[HSE03] Mg2ZnO3 (No. 11), neutral Zn monovacancy, cell size N_atoms = 24: calculated widest gap near the Fermi level = 4.293 eV, calculated gap between filled and empty levels = 0.000 eV, net spin moment of the cell = 2 μB, largest spin moment on one atom = 0.308 μB
[HSE06@PBE] SnGe2Si3N8 (No. 5), neutral Si antisite on the Ge site, cell size N_atoms = 28: calculated widest gap near the Fermi level = 3.838 eV, calculated gap between filled and empty levels = 3.838 eV
[PBE] Sc4In2AlN7 (No. 160): calculated widest gap near the Fermi level = 0.992 eV, calculated gap between filled and empty levels = 0.992 eV
[HSE06@PBE] SnGe2SiO8 (No. 47), neutral Sn antisite on the Ge site (site 2 of 2), cell size N_atoms = 36: calculated widest gap near the Fermi level = 3.191 eV, calculated gap between filled and empty levels = 3.191 eV
[HSEsol] AgMnPO4 (No. 2), Sn incorporated on the P sublattice (site 1 of 2), 1/4 substitution: calculated widest gap near the Fermi level = 1.573 eV, calculated gap between filled and empty levels = 1.573 eV, net spin moment of the cell = 19 μB, largest spin moment on one atom = 4.590 μB
[PBEsol] ordered AlP0.75As0.25 (No. 38), -1.2% biaxial strain in the (001) plane: calculated widest gap near the Fermi level = 1.028 eV, calculated gap between filled and empty levels = 1.028 eV
[WC] MgZn3O4 (Pm): calculated widest gap near the Fermi level = 1.277 eV, calculated gap between filled and empty levels = 1.277 eV [lab value: MgZn3O4 (alloy, P63mc): band gap = 3.83 eV (film, optical absorption)]
[PBE] LaBi2FeO6 (R3): calculated widest gap near the Fermi level = 1.193 eV, calculated gap between filled and empty levels = 1.193 eV
[LDA] GeSc2Te4 (No. 119), Sn incorporated on the Sc sublattice (site 2 of 2), 1/10 substitution: calculated widest gap near the Fermi level = 0.351 eV, calculated gap between filled and empty levels = 0.000 eV
[PBEsol] CsKBrI (No. 25), at a (100) biaxial strain of +1%, indices referred to the ordered structure's axes: calculated widest gap near the Fermi level = 3.922 eV, calculated gap between filled and empty levels = 3.922 eV
[WC] In2GaAl2P5 (No. 8): calculated widest gap near the Fermi level = 1.073 eV, calculated gap between filled and empty levels = 1.073 eV
[PBEsol0] perovskite KZnF3 (Pm-3m): calculated widest gap near the Fermi level = 6.973 eV, calculated gap between filled and empty levels = 6.973 eV
[HSE06] Sc2InN3 (No. 12), C incorporated on the N sublattice (site 4 of 4), with 8.33% carbon: calculated widest gap near the Fermi level = 0.699 eV, calculated gap between filled and empty levels = 0.000 eV, net spin moment of the cell = 1 μB, largest spin moment on one atom = 0.300 μB
[LDA] BP (P3m1), O substituting for P (site 1 of 2), 1 in 18: calculated widest gap near the Fermi level = 0.513 eV, calculated gap between filled and empty levels = 0.000 eV [lab value: undoped BP (F-43m): band gap = 2.0 eV (300 K)]
[PBE+D3(BJ)] Ge4N4OS (No. 8), neutral N monovacancy (site 2 of 2), cell size N_atoms = 30: calculated widest gap near the Fermi level = 0.927 eV, calculated gap between filled and empty levels = 0.342 eV
[PBE] matlockite-type BaFBr (P4/nmm): calculated widest gap near the Fermi level = 4.811 eV, calculated gap between filled and empty levels = 4.811 eV [lab value: optical gap = 7.6 eV (excitation spectrum threshold)]
[revPBE] MgCdZn2O4 (No. 156), neutral Mg monovacancy, cell size N_atoms = 32 (remark: doubtful: the moment doesn't fit the electron count, so bands are partly filled on this k-mesh): calculated widest gap near the Fermi level = 0.859 eV, calculated gap between filled and empty levels = 0.000 eV
[HSE06@PBE] α-Ga2O3 (No. 167): calculated widest gap near the Fermi level = 4.740 eV, calculated gap between filled and empty levels = 4.740 eV [lab value: band gap = 5.1 eV (α, corundum)]
[r2SCAN] 1T-HfS2 (No. 164), neutral Li interstitial defect, -1% biaxial strain in the (0001) plane, 27-atom supercell: calculated widest gap near the Fermi level = 1.173 eV, calculated gap between filled and empty levels = 0.000 eV [lab value: undoped HfS2 (P-3m1): band gap = 1.9 eV]
[HSE06@PBE] Mg3ZnO4 (Pm), neutral O vacancy (site 3 of 4), 32-atom cell: calculated widest gap near the Fermi level = 2.574 eV, calculated gap between filled and empty levels = 2.574 eV
[HSE06] antifluorite Li2Se: calculated widest gap near the Fermi level = 3.841 eV, calculated gap between filled and empty levels = 3.841 eV
[mBJ] Ti2Si3C5 (No. 160): calculated widest gap near the Fermi level = 1.475 eV, calculated gap between filled and empty levels = 1.475 eV
[LDA] ordered Sn0.75Ge0.25O2 (No. 47): calculated widest gap near the Fermi level = 0.671 eV, calculated gap between filled and empty levels = 0.671 eV
[PBE] SrBe3O4 (No. 190), neutral O monovacancy (3-fold site), cell size N_atoms = 48: calculated widest gap near the Fermi level = 1.974 eV, calculated gap between filled and empty levels = 1.959 eV